First-principles data

Compound, Space group, System, Functional, Result, experiment
rhombohedral Sc₅CuSe₆S₂, R3m, "+1% biaxial strain in the (0001) plane, other dimensions held", N12-SX, calculated smallest direct gap 1.911 eV, -
cubic PbTi₂SnO₆, Fm3̄m, at 8 GPa, HSE, calculated smallest direct gap 2.196 eV, -
GeSi4C5, P3m1, -, r²SCAN, calculated smallest direct gap 3.410 eV, -
rhombohedral BaSnO₃, R3̄, -, HSE, calculated smallest direct gap 4.902 eV, "BaSnO3 (Pm-3m): smallest direct gap 3.5 eV (single crystal, onset of direct absorption, approximate, ellipsometry)"
monoclinic Lu₂Hf₂O₇, C2/m, -, HSE, calculated smallest direct gap 6.014 eV; median optical excitation energy 10.98 eV, -
B-Ta₂O₅, -, -, AM05, calculated smallest direct gap 3.295 eV, "Ta2O5 (Amm2): band gap 4.0 eV (powder, diffuse reflectance)"
A-La₂O₃, -, +2.4% shear strain between [0001] and [1-100], HSE, calculated smallest direct gap 5.430 eV; total energy per atom referenced to zero strain 1.905 meV/atom; σ_shear 1.529 GPa, "La2O3 (C-form, Ia-3): optical gap 5.6 eV (film, onset of strong absorption, UV absorption edge)"
monoclinic In₅GaSe₆, Cm, -1% biaxial strain in the (001) plane, DFT-LDA, calculated smallest direct gap 0.531 eV, -